| formula | symmetry | system | theory | remark | result | measured |
|---|---|---|---|---|---|---|
| tetragonal TiMoN(100) | I-4m2 | d_slab = 8.5 Å | LDA | - | density of states N(E) averaged over approximately E_F ± 0.2 eV 0.755 states/eV per atom | - |
| KBr | Pm-3m | neutral K vacancy, 32-atom cell | r²SCAN | - | calculated largest energy gap near the Fermi level 4.830 eV; calculated occupied-unoccupied gap 0.000 eV | undoped KBr (Fm-3m): band gap = 7.4 eV |
| trigonal In2NP(11-20) | P3m1 | d_slab = 5.8 Å | LDA | - | VBM depth below vacuum 5.45 eV | - |
| Ge4H | - | isolated sheet, fluorine replacing the outermost hydrogen | BLYP | - | electron affinity 6.67 eV | - |
| rhombohedral CdAl2SO3 | R-3m | Ag(Cd) center, on 1 of 4 sublattice sites | revTPSS | - | cell spin magnetic moment 0.906 μB; maximum atom-resolved spin moment 0.211 μB | - |
| famatinite-type Cu3SbSe4 | - | Zn(Cu) center (site 1 of 2), on 1 of 12 sublattice sites | PET-OMAD-S (machine-learned potential) | - | ΔE_sub -0.69 eV | - |
| cubic Ge3N4 (germanium nitride) | I-43d | - | AM05 | - | calculated energy band gap 1.64 eV | - |
| TiGeSb | - | (100) film, about 7 Å thick, with Sn for the outermost Sb | PBE | - | density of states N(E) averaged over approximately E_F ± 0.2 eV 0.883 states/eV per atom | - |
| rhombohedral TiHfCN | R3m | V(Ti)^{0} center, pure-element reservoirs, 28-atom supercell | rev-vdW-DF2 | doubtful: it includes the strain energy of another functional's geometry | E_form 5.79 eV | - |
| Mg6SbAs3 | Cm | neutral Mg vacancy (site 1 of 6), 30-atom cell, from the pure elements | r²SCAN | - | E_form 2.39 eV | - |
| monoclinic Ti2SiGe(110) | P2/m | d_slab = 6.8 Å | PBE | - | WF 4.25 eV | - |
| Ga2O3 (gallium oxide) | - | film with its surfaces parallel to the (100) planes, roughly 12 Å in thickness, outermost Ga sites occupied by In | PBEsol | - | electron affinity 4.60 eV | - |
| β-Sn3N4 | P63/m | (0001) surface, 3.4 Å film | PBE | - | VBM depth below vacuum 6.07 eV | Sn3N4 (Fd-3m): ionisation energy = 5.9 eV (film) |
| CsRbTiF6 | P3m1 | (11-20) surface, 9.1 Å film | PBEsol | - | VBM depth below vacuum 7.92 eV | - |
| BaSrTi2O6 | R3m | N substituting for O (5-fold site), 16.7% N | PW91 | - | cell spin magnetic moment 1 μB; maximum atom-resolved spin moment 0.560 μB | - |
| monoclinic Mg2GaAl3O8 | Cm | V(O)^{0} center (site 8 of 8), pure-element reservoirs, 28-atom supercell | MACE-MPA-0 (machine-learned potential) | - | E_form 5.75 eV | - |
| rocksalt cesium chloride(001) | Fm-3m | d_slab = 10.3 Å | PBEsol | - | nearest-neighbor distance averaged over all atoms 3.421 Å; z_max − z_min of the slab's atomic positions 6.846 Å; separation of the closest pair of atoms 3.419 Å | - |
| Al2CoNi | P4/mmm | - | EAM (force field) | - | atomic volume 13.2 Å³/atom | - |
| cubic LiAg3Cl4 | P-43m | Mg(Ag) center, 16.7% Mg doping | WC | - | calculated largest energy gap near the Fermi level 1.692 eV; calculated occupied-unoccupied gap 0.000 eV | - |
| monoclinic HfZr2S4Se2 | Cm | - | PBE+D3(BJ) | - | atomic volume 22.7 Å³/atom | - |
| orthorhombic MgGe5O6 | Pmm2 | - | rVV10 | - | formation energy per atom -1.43 eV per atom | - |
| tetragonal TiAuAg2(110) | P4/mmm | d_slab = 4.8 Å | SevenNet-0 (machine-learned potential) | - | surface energy γ 0.66 J/m2 | - |
| L21-TiNi2Al | - | - | AM05 | - | density of states N(E) averaged over approximately E_F ± 0.4 eV 0.789 states/eV per atom | - |
| willemite-II Si3N4 | I-43d | neutral Si vacancy, 28-atom cell, N-rich | r²SCAN | doubtful: it includes the strain energy of another functional's geometry | E_form 7.79 eV | - |